DFT results

Compound; Space group; System; Functional; Remark; Mean atomic volume [Å^3/atom]; measured
As₄Ba₃Zn₂; C2/m; -; HISS; -; 28.0; volume = 28.08 Å³/atom (296 K, diffraction)
CoW; Pm3̄m; -; PET-OMat-S (machine-learned potential); not the ground state; 13.6; -
ZnV2O6; Amm2; at 8 GPa; r2SCAN+D3(BJ); -; 13.2; ZnV2O6 (C2) at ambient pressure: volume = 11.07 Å³/atom (diffraction)
AsBa₄Bi₂SbZn₂; Cm; -; PBEsol; -; 35.4; -
L12 Co₃Cr; -; -; PBEsol; -; 10.2; -
HfMg₂Zn₂Zr₇; I4mm; ε_[001] = +2%, uniaxial; PBEsol; -; 21.0; -
H₆Mg₂Ru; Fm3̄m; -; optB88-vdW; -; 8.1; -
HfN₂OTi; I4mm; -; PBEsol; -; 15.5; -
chalcopyrite copper gallium sulfide; I4̄2d; -; HSEsol; -; 18.3; volume = 18.72 Å³/atom (diffraction)
monoclinic zinc molybdate; -; -; HSE06; -; 11.0; ZnMoO4 (P-1): volume = 14.27 Å³/atom (diffraction)
S₈Ti₃Zr; R3̄m; P = 1.5 GPa; r2SCAN+rVV10; -; 19.8; -
Zn4SSe3; P-4m2; -; r2SCAN; -; 21.9; -